First-principles data

crystal & space group & system & experimental value & method & remark & result \\
\hline
Ca$_{4}$Cu$_{4}$As$_{2}$BiSb & Imm2 & - & - & DFT (r2SCAN) & - & average distance from Bi to its 3 nearest neighbors 2.542 angstrom \\
Sn$_{3}$SeS$_{5}$ & R3 & - & - & HSE06+D3(BJ) & - & cell volume per atom 22.3 Å^3/atom \\
B$_{3}$N$_{2}$P & C222 & - & - & DFT (PBEsol) & - & conduction-band effective mass 0.35 m_e \\
TiAs$_{2}$O$_{6}$F$_{2}$ & P-3m1 & - & - & HSE06+D3 & - & mass per unit volume 3.517 g/cm^3; average distance from each atom to its closest neighbor 1.686 angstrom; unit-cell edge length a 5.466 angstrom; average distance from As to its 4 nearest neighbors 1.665 angstrom \\
Ca$_{3}$Sc$_{2}$O$_{6}$ & I4/mmm & - & - & hybrid DFT (HSE06) & without LO-TO splitting & highest Γ-point phonon frequency 727 1/cm \\
LaPdSb & F-43m & - & - & hybrid DFT (HSE06) & - & ΔH$_{f}$ -1.38 eV per atom \\
SnGeSi$_{4}$ & I-4m2 & under biaxial strain of -1.5% in the (001) plane & - & DFT (LDA) & - & strain energy E$_{s}$ 4.695 meV/atom; average in-plane normal stress (+ tensile, − compressive) -2.260 GPa \\
MgCdZnS$_{3}$ & Cm & - & - & DFT (PBEsol) & - & lowest zone-center optical phonon frequency (negative if imaginary) 64.26 1/cm; average ε$_{∞}$ 5.404; static refractive index n(0) averaged over directions 2.325 \\
CoInSn$_{4}$ & P4/mmm & - & - & DFT (PBEsol) & - & ΔH$_{f}$ 0.01 eV per atom \\
CdZn$_{3}$Te$_{4}$ & R3m & uniaxial [11-20] strain of +1.5% & - & bond-order (force field) & - & cell volume per atom 29.0 Å^3/atom \\
chalcopyrite ZnGeSb$_{2}$ & I-42d & under biaxial strain of -1.5% in the (001) plane & - & DFT (PBEsol) & - & strain energy E$_{s}$ 3.117 meV/atom; average in-plane normal stress (+ tensile, − compressive) -1.229 GPa \\
ZrPtAg2 & Cmcm & - & - & HISS & - & density of electronic states g(E) within roughly 0.2 eV on either side of the Fermi level 0.412 states/eV per atom \\
Sn$_{2}$Sb$_{2}$Te$_{5}$ & P-3m1 & - & - & LDA+SOC & doubtful: the gap is so narrow that the bands may be crossed or inverted & computed bandgap energy 0.03 eV \\
SiGe & Cm & P = 3 GPa & - & DFT (PBEsol) & - & lowest zone-center optical phonon frequency (negative if imaginary) 84.12 1/cm \\
Mg4Al & Immm & - & - & EAM (force field) & - & cell volume per atom 21.5 Å^3/atom \\
AgMn$_{2}$GaTe$_{4}$ & I-42m & - & - & MACE-MPA-0 (machine-learned potential) & not the ground state & cell volume per atom 32.2 Å^3/atom \\
Co2FeAl & Fm-3m & - & - & DFT (r2SCAN) & - & computed bandgap energy 0.00 eV \\
Pd$_{2}$Tl$_{3}$ & P-3m1 & under biaxial strain of -2.4% in the (10-10) plane & - & hybrid DFT (HSE06) & - & computed bandgap energy 0.00 eV \\
Mn$_{2}$CoGa & F-43m & (001) plane strained biaxially by +3.6%, remaining dimensions unchanged & - & DFT (PBEsol) & doubtful; without LO-TO splitting & highest Γ-point phonon frequency 257 1/cm \\
ZrNi2Zn3 & P6/mmm & - & - & r2SCAN+rVV10 & - & computed bandgap energy 0.00 eV \\
ZrRhAuZn & I-4m2 & - & - & PBEsol+DMFT & - & largest paramagnetic-state d-shell local moment at long times 0.053 μB; largest instantaneous d-shell magnetic moment 1.165 μB; QP mass enhancement 1.040 \\
LaPdGa$_{2}$Si & Imm2 & - & - & hybrid DFT (HSE06) & without LO-TO splitting & highest Γ-point phonon frequency 328 1/cm \\
Sc$_{6}$Se$_{3}$TeO$_{2}$ & C2/m & - & - & TM & doubtful: it includes the strain energy of another functional's geometry & ΔE$_{mix}$ vs. R-3m Sc$_{2}$SeTe and R-3m Sc$_{2}$SeO 159.4 meV/atom \\
Sr$_{2}$SnGaSi & Pm & - & - & hybrid DFT (HSE06) & - & bulk elastic modulus 40 GPa \\
ZrAuGa & F-43m & +0.75% uniaxial strain along [001] & - & DFT (r2SCAN) & - & mass per unit volume 9.654 g/cm^3; average distance from each atom to its closest neighbor 2.714 angstrom; shortest Au nearest-neighbour distance 2.714 angstrom; d$_{max}$ from Au to its first coordination shell 2.714 angstrom; average transverse strain -0.274 % \\
CrHfAs$_{2}$ & P-3m1 & under biaxial strain of +2% in the (0001) plane & - & hybrid DFT (HSE06) & - & cell volume per atom 19.1 Å^3/atom \\
V$_{2}$NiSi$_{2}$ & Immm & lattice parameters set to Nb$_{2}$NiSi$_{2}$ values & - & hybrid DFT (HSE06) & - & computed bandgap energy 0.00 eV \\
L21 Co$_{2}$MnGa & - & under biaxial strain of +2% in the (111) plane & Co2MnGa (Fm-3m): highest zone-centre phonon 260 cm⁻¹ (film, room-temperature infrared reflectance and transmittance) & hybrid DFT (HSE06) & doubtful; without LO-TO splitting & highest Γ-point phonon frequency 252 1/cm \\
RhCu$_{2}$Al & I4/mmm & - & - & WC & - & cell volume per atom 12.7 Å^3/atom \\
K3NaN4Cl2 & Cm & - & - & DFT (r2SCAN) & - & cell volume per atom 21.7 Å^3/atom \\
CaPdBi$_{2}$O$_{6}$ & R3 & - & - & PBEsol+DMFT & - & largest paramagnetic-state d-shell local moment at long times 0.021 μB; largest instantaneous d-shell magnetic moment 1.101 μB \\
CaMg$_{2}$ZnBi$_{2}$N$_{6}$ & P1 & - & - & DFT (r2SCAN) & - & average distance from Zn to its 4 nearest neighbors 2.084 angstrom \\